HSE gives ScMnGe (space group Pnma) (remark: not the ground state) a mean density of states in a window of roughly ±0.4 eV centred on EF of 0.363 states/eV per atom, a degree of spin polarisation around EF of -67.24 %, a max. atomic spin moment ms of 4.189 μB and a ΔE (vs. P6̄2m phase) of 2.26 meV per atom.
BEEF-vdW predicts that SrCaPtCuAl4 (space group C2) (Amm2 order) has a mean density of states in a window of roughly ±0.4 eV centred on EF of 0.432 states/eV per atom.
HSE gives Ti₃RhCo₄Ir₄ (space group P2/m) a mean density of states in a window of roughly ±0.4 eV centred on EF of 0.377 states/eV per atom, a degree of spin polarisation around EF of -20.51 % and a max. atomic spin moment ms of 2.210 μB.
r²SCAN predicts that CrPd₂ (space group P2₁/m) has a mean density of states in a window of roughly ±0.4 eV centred on EF of 0.963 states/eV per atom and a max. atomic spin moment ms of 3.392 μB.
GGA-PBEsol gives Cr₃Pt₁₂Al (space group P4/mmm) a mean density of states in a window of roughly ±0.4 eV centred on EF of 0.970 states/eV per atom, a degree of spin polarisation around EF of 52.17 % and a max. atomic spin moment ms of 2.680 μB.
HSE gives BeCu2PbSe4 (space group Ama2) (+1.5% shear strain between [010] and [001]) a mean density of states in a window of roughly ±0.4 eV centred on EF of 0.189 states/eV per atom.
HSE03 predicts that Zr3NbMg2C2 (space group P3m1) (P3m1 order with 17% unlike pairs) has a mean density of states in a window of roughly ±0.4 eV centred on EF of 0.598 states/eV per atom.
GGA-PBEsol gives CuPtF₆ (space group P3̄1c) a mean density of states in a window of roughly ±0.4 eV centred on EF of 0.401 states/eV per atom, a degree of spin polarisation around EF of -79.42 % and a max. atomic spin moment ms of 0.668 μB.
r²SCAN predicts that BaMn₄InO₇ (space group F4̄3m) has a mean density of states in a window of roughly ±0.4 eV centred on EF of 0.248 states/eV per atom, a degree of spin polarisation around EF of 99.46 % and a max. atomic spin moment ms of 4.237 μB.
rVV10 predicts that InB₂As₃ (space group P6₃/m) has a mean density of states in a window of roughly ±0.4 eV centred on EF of 0.165 states/eV per atom.
HSE predicts that TiPt6Ge6 (space group P6/mmm) has a mean density of states in a window of roughly ±0.4 eV centred on EF of 0.397 states/eV per atom, a degree of spin polarisation around EF of 18.36 % and a max. atomic spin moment ms of 1.250 μB.
r2SCAN+D3(BJ) predicts that niobium(IV) selenide (space group P6₃/mmc) (-3% uniaxial deformation along [11̄00]) has a mean density of states in a window of roughly ±0.4 eV centred on EF of 0.580 states/eV per atom, an energy difference ΔE with respect to the unstrained lattice of 8.267 meV per atom and a σ_uniaxial (tensile > 0) of -4.162 GPa.
GFN1-xTB (tight binding) gives ordered PtS₀.₂Se₁.₆Te₀.₂ (space group P3m1) (under biaxial strain of +2.25% in the (0001) plane) a mean density of states in a window of roughly ±0.4 eV centred on EF of 0.354 states/eV per atom.
r²SCAN gives Sc3P2Bi (space group P63/mmc) (-3% uniaxial strain along [0001]) (remark: doubtful: the average over energy may be far from the value at the Fermi level itself, and can even change the other way) a mean density of states in a window of roughly ±0.4 eV centred on EF of 0.340 states/eV per atom.
rSCAN predicts that TaWCo₄ (space group P3̄m1) has a mean density of states in a window of roughly ±0.4 eV centred on EF of 1.413 states/eV per atom.
GGA-PBEsol gives VFe5S8 (space group Pm) (-1.6% biaxial strain in the (001) plane) a mean density of states in a window of roughly ±0.4 eV centred on EF of 0.719 states/eV per atom, an energy difference ΔE with respect to the unstrained lattice of 4.690 meV per atom and an avg. in-plane stress (+ = tension) of -3.216 GPa.
r²SCAN predicts that Ba₂MnPtN (space group P4/mmm) (under 4 GPa pressure) (remark: doubtful: the average over energy may be far from the value at the Fermi level itself, and can even change the other way) has a mean density of states in a window of roughly ±0.4 eV centred on EF of 0.297 states/eV per atom.
r²SCAN predicts that Ni₂Mo₃O₈ (space group P6₃mc) (ε_biax = +2% in the (0001) plane, all other strains zero) (remark: doubtful: this method may have relaxed the cell to another structure than the given one) has a mean density of states in a window of roughly ±0.4 eV centred on EF of 0.288 states/eV per atom, a degree of spin polarisation around EF of -58.93 %, a max. atomic spin moment ms of 1.655 μB, an energy difference ΔE with respect to the unstrained lattice of 12.82 meV per atom and an avg. in-plane stress (+ = tension) of 9.150 GPa. Experimentally, unstrained Ni2Mo3O8 (hexagonal, polar honeycomb M2Mo3O8 type, P63mc) has an ordered moment of 1.1 μB (single crystal, for Ni, 2 K, single-crystal neutron diffraction).
GGA-PBEsol gives TiNb₁₅ (space group Pm3̄m) (under biaxial strain of +0.8% in the (110) plane) a mean density of states in a window of roughly ±0.4 eV centred on EF of 1.428 states/eV per atom, an energy difference ΔE with respect to the unstrained lattice of 0.619 meV per atom and an avg. in-plane stress (+ = tension) of 0.858 GPa.
vdW-DF3-opt2 predicts that NbW (space group I4₁/amd) has a mean density of states in a window of roughly ±0.4 eV centred on EF of 0.700 states/eV per atom.
HSE gives NbWMn4 (space group P-3m1) (+2% biaxial strain in the (0001) plane) (remark: doubtful: the average over energy may be far from the value at the Fermi level itself, and can even change the other way) a mean density of states in a window of roughly ±0.4 eV centred on EF of 0.844 states/eV per atom.
GGA-PBEsol gives MnAl₁₂ (space group Im3̄) (under biaxial strain of -0.75% in the (001) plane) a mean density of states in a window of roughly ±0.4 eV centred on EF of 0.292 states/eV per atom, an energy difference ΔE with respect to the unstrained lattice of 1.215 meV per atom and an avg. in-plane stress (+ = tension) of -1.666 GPa.
TM gives LaAg3O4 (space group Pm-3n) a mean density of states in a window of roughly ±0.4 eV centred on EF of 0.340 states/eV per atom.
BEEF-vdW gives Co₂PtAl₄ (space group R3m) (R3m ordered phase, 75% dissimilar pairs) a mean density of states in a window of roughly ±0.4 eV centred on EF of 0.451 states/eV per atom.
BEEF-vdW predicts that Cd2GeSiAs4 (space group P1) has a mean density of states in a window of roughly ±0.4 eV centred on EF of 0.211 states/eV per atom.
LDA predicts that ScICl (space group C2/m) has a mean density of states in a window of roughly ±0.4 eV centred on EF of 0.766 states/eV per atom.
GGA-PBEsol gives Sn₂Cu₅S₇ (space group C2) (ε_biax = +2.4% in the (100) plane, all other strains zero) a mean density of states in a window of roughly ±0.4 eV centred on EF of 0.391 states/eV per atom, an energy difference ΔE with respect to the unstrained lattice of 11.10 meV per atom and an avg. in-plane stress (+ = tension) of 3.849 GPa.
LDA gives ordered Ba₀.₅Sr₀.₅Co₂P₄ (space group P4/mmm) (ε_biax = +3% in the (001) plane, all other strains zero) a mean density of states in a window of roughly ±0.4 eV centred on EF of 0.567 states/eV per atom and an avg. in-plane stress (+ = tension) of 7.523 GPa.
HSE gives La₅Cd₂Sn (space group I4/mcm) a mean density of states in a window of roughly ±0.4 eV centred on EF of 0.964 states/eV per atom.
r2SCAN+D3(BJ) gives Pd₄In₃Sn₃ (space group P2/m) a mean density of states in a window of roughly ±0.4 eV centred on EF of 0.359 states/eV per atom.
GGA-PBEsol gives ordered Ru₃Al₂.₅Ga₁.₅ (space group Pm) a mean density of states in a window of roughly ±0.4 eV centred on EF of 0.573 states/eV per atom.
GGA-PBEsol predicts that Cu₄Al (space group P2₁3) (remark: doubtful) has a mean density of states in a window of roughly ±0.4 eV centred on EF of 0.307 states/eV per atom.